Computed values

According to optB86b-vdW, orthorhombic CsSCN (caesium thiocyanate) in Pnma has an orientation-averaged shear modulus G of 5.52 GPa, a Young's modulus of a randomly oriented polycrystal of 14.8 GPa, a ν (polycrystalline) of 0.340, a C11 of 20.4 GPa, a C12 of 7.7 GPa and a C13 of 17.0 GPa.

At the BLYP level, wolframite-type MgWO4 in P2/c (remark: the highest of several in any direction) shows an ω_LO(q → 0) of 865 cm^-1.

According to HSE06, defect chalcopyrite mercury selenogallate has an a of 5.810 angstrom and a lattice parameter c of 10.911 angstrom. Measurements on it find a = 5.715, c = 10.78 Å (defect chalcopyrite, 298 K).

At the LDA level, langasite-type strontium tantalum gallium silicate shows a static dielectric constant κ of 15.4. In experiments on it, the static permittivity is 13.1 (Ca3Ga2Ge4O14 type, single crystal, in the basal plane).

At the PBEsol level, B11 ZrAg shows a volume of 19.4 Å³ per atom. As measured, ZrAg (P4/nmm) has a volume of 19.85 Å³/atom (diffraction).

According to SCAN, L12 Mn3Ir in Pm-3m has a magnetization M of 0.92 μ_B/atom.

According to r2SCANh, NaYbS2 in R-3m has a formation energy from the elements of -2.00 eV per atom.

According to MS2, full-Heusler Rh2MnGe has an a of 6.008 angstrom. Experimentally, it has a = 6.03 Å (L2_1 Heusler).

At the r2SCAN+rVV10 level, monoclinic nickel diphosphide shows a volume of 14.5 Å³ per atom. As measured, NiP2 (C2/c) has a volume of 14.59 Å³/atom (diffraction).

According to r2SCAN+rVV10, tetragonal PbO (plumbous oxide) in P4/nmm has a volume of 19.8 Å³ per atom. In experiments on it, the volume is 19.83 Å³/atom (295 K, diffraction).

At the r2SCAN+D3 level, monoclinic Ba6SbB3S12 in P21/c shows a volume of 25.4 Å³ per atom. Measurements on it find a volume of 25.59 Å³/atom (293 K, diffraction).

At the PBE+U level, orthorhombic MoBr3 (molybdenum(III) bromide) in Pmmn shows a theoretical E_gap of 3.08 eV.